First-principles data

In<sub>2</sub>Ga<sub>3</sub>P<sub>5</sub> (R3m, rhombohedral) was studied in PET-OMat-S+D3(BJ) (machine-learned potential), where its arithmetic mean of the Voigt and Reuss shear moduli equals 38.40 GPa, its Young's modulus (Voigt–Reuss–Hill average) equals 97.99 GPa, its elastic constant C<sub>11</sub> equals 128.9 GPa, its elastic constant C<sub>12</sub> equals 45.86 GPa, its elastic constant C<sub>13</sub> equals 39.45 GPa and its elastic constant C<sub>33</sub> equals 149.6 GPa. Within GGA-PBE, TiZr<sub>2</sub>NbSi<sub>4</sub> (Pmmm, orthorhombic) is found to have a computed VBM–CBM gap of 0.00 eV. Within GGA-PBE, a sheet of AgGaSSe (on the lattice of InGaSSe) (remark: doubtful) is found to have a vacuum work function of 5.37 eV. Within GGA-PBEsol, Ta2Nb3N5 (P-6m2) (+2.4% biaxial strain in the (0001) plane) is found to have an ε<sub>⊥</sub> (normal to the (0001) plane) of -0.829 %. TiO2-II (Pbcn) (at 6 GPa) was studied in rigid-ion Morse (force field), where its volume equals 10.1 Å³ per atom. When TiO2 (P42/mnm) at ambient pressure is measured, the volume is 10.38 Å³/atom (diffraction). A sheet of In3GaSe3S (-0.75% biaxial strain in its plane) was studied in r²SCAN (remark: doubtful), where its valence band maximum below the vacuum level equals 6.25 eV. Within LAK, WC-type niobium mononitride (P-6m2, hexagonal) (+3% biaxial strain in the (0001) plane) is found to have an average DOS within approximately ±0.2 eV of the Fermi level of 0.081 states/eV per atom. Sc<sub>2</sub>AgAl (F-43m, cubic) was studied in GGA-PBE, where its volume equals 19.9 Å³ per atom. zinc germanium nitride (P-6m2, hexagonal) (at 8 GPa) was studied in PBE+D3(BJ), where its volume equals 11.8 Å³ per atom. When ZnGeN2 (Pna21) at ambient pressure is measured, the volume is 11.40 Å³/atom (diffraction). Ti<sub>6</sub>CN<sub>5</sub> (P2/m, monoclinic) (-1.5% uniaxial strain along [010]) was studied in r²SCAN, where its length of lattice vector a equals 5.229 Å, its lattice parameter b equals 2.964 Å, its c-axis lattice parameter equals 7.395 Å, its density equals 5.350 g cm⁻³, its average distance from each atom to its closest neighbor equals 2.110 Å and its minimum first-shell distance around N equals 2.104 Å. YMgBiSb (P4/nmm, tetragonal) was studied in PET-OMat-S (machine-learned potential), where its elastic constant C<sub>44</sub> equals 21.88 GPa. Within r²SCAN, NbVC (P3m1, trigonal) (+4.5% biaxial strain in the (11-20) plane, other dimensions held) is found to have an average DOS within approximately ±0.2 eV of the Fermi level of 0.418 states/eV per atom. HfTi<sub>4</sub>Se<sub>10</sub> (P-3m1, trigonal) was studied in SCAN, where its average DOS within approximately ±0.4 eV of the Fermi level equals 0.225 states/eV per atom. Within GGA-PBE, W<sub>2</sub>CoNi (P4/mmm, tetragonal) (on the lattice of Fe2CoNi) is found to have an average DOS within approximately ±0.2 eV of the Fermi level of 1.164 states/eV per atom. Within GGA-PBE, cubic BaSnO3 (Pm-3m) is found to have a volume of 14.8 Å³ per atom. Experimentally, it has a volume of 13.87 Å³/atom (diffraction). CaCoNiAs<sub>2</sub> (I-4m2, tetragonal) (+2% biaxial strain in the (110) plane) was studied in GGA-PBEsol, where its average DOS within approximately ±0.2 eV of the Fermi level equals 0.764 states/eV per atom, its spin polarization P close to the Fermi level equals -25.70 %, its maximum local spin moment equals 0.616 μ_B, its ΔE vs. the undeformed cell equals 3.548 meV per atom and its average in-plane stress (σ<sub>xx</sub> + σ<sub>yy</sub>)/2 (tensile > 0) equals 1.940 GPa. Within GGA-PBE, WMoO<sub>4</sub> (P2/c, monoclinic) (on the lattice of WTiO4) is found to have an average DOS within approximately ±0.4 eV of the Fermi level of 0.394 states/eV per atom. Within GFN1-xTB (tight binding), Ga3AlO6 (R3) is found to have a volume of 10.3 Å³ per atom. Within GGA-PBE, Tm<sub>2</sub>Ni<sub>3</sub>Al<sub>9</sub> (Cmcm, orthorhombic) is found to have a volume of 15.7 Å³ per atom. Si<sub>2</sub>GeSn (P3m1, trigonal) (+2.4% biaxial strain in the (11-20) plane, other dimensions held) was studied in GFN1-xTB (tight binding), where its ΔE vs. the undeformed cell equals 12.72 meV per atom and its average in-plane stress (σ<sub>xx</sub> + σ<sub>yy</sub>)/2 (tensile > 0) equals 3.202 GPa. Within RPBE, hexagonal close-packed titanium is found to have an average DOS within approximately ±0.2 eV of the Fermi level of 1.107 states/eV per atom and an average Fermi velocity of 2.694 10⁵ m/s. VHI (P63/mmc) (at 6 GPa) was studied in AM05, where its average DOS within approximately ±0.2 eV of the Fermi level equals 1.057 states/eV per atom, its spin polarization P close to the Fermi level equals 100 % and its maximum local spin moment equals 2.674 μ_B. Mn<sub>6</sub>InGaN<sub>2</sub> (P4/mmm, tetragonal) (-3% biaxial strain in the (001) plane) was studied in GGA-PBEsol, where its net spin moment equals 0.73 Bohr magnetons per atom. cubic HfO2 (Fm-3m) was studied in GGA-PBE, where its S-wave velocity of the polycrystalline material equals 3.248 km/s and its Debye temperature from elastic wave velocities equals 487.9 K. In the lab, HfO2 (P21/c) shows a Debye temperature of 484 K (polycrystal, from elastic constants, from sonic-resonance elastic moduli). Within PBE+D3(BJ), B<sub>2</sub>NP (C2/m, monoclinic) (at 0.5 GPa) is found to have a length of lattice vector a of 14.10 Å, a lattice parameter b of 2.819 Å, a c-axis lattice parameter of 5.031 Å, a density of 2.344 g cm⁻³, an average distance from each atom to its closest neighbor of 1.557 Å and a minimum first-shell distance around N of 1.453 Å. Within GW (G0W0@PBE), HfSSe (P3m1, trigonal) (+1% biaxial strain in the (0001) plane, other dimensions held) is found to have a computed VBM–CBM gap of 1.45 eV. Ge<sub>4</sub>S<sub>7</sub>Se (P3m1, trigonal) was studied in PBE+D3(BJ), where its volume equals 19.7 Å³ per atom. Within LDA, manganese monoxide (I-4m2, tetragonal) (-0.75% biaxial strain in the (001) plane) is found to have a volume of 11.3 Å³ per atom. In the lab, unstrained MnO (Fm-3m) shows a volume of 10.97 Å³/atom (diffraction). Nb2O5 (I4/mmm) was studied in GGA-PBE, where its volume equals 19.1 Å³ per atom. In experiments on Nb2O5 (C2/c), the volume is 11.91 Å³/atom (diffraction). Within vdW-DF, Hf2ZrVO8 (Cmmm) (-3.6% biaxial strain in the (001) plane, other dimensions held) is found to have an average DOS within approximately ±0.4 eV of the Fermi level of 0.251 states/eV per atom, a spin polarization P close to the Fermi level of 99.14 %, a maximum local spin moment of 0.957 μ_B, a ΔE vs. the undeformed cell of 46.29 meV per atom and an average in-plane stress (σ<sub>xx</sub> + σ<sub>yy</sub>)/2 (tensile > 0) of -18.24 GPa. Sr<sub>3</sub>O<sub>2</sub>S (P-3m1, trigonal) was studied in MACE-MPA-0 (machine-learned potential), where its formation energy equals -2.52 eV/atom. LiMg (P-6m2, hexagonal) (-0.75% biaxial strain in the (10-10) plane) was studied in CHGNet 0.3.0 (machine-learned potential), where its ΔE vs. the undeformed cell equals 0.272 meV per atom and its average in-plane stress (σ<sub>xx</sub> + σ<sub>yy</sub>)/2 (tensile > 0) equals -0.291 GPa.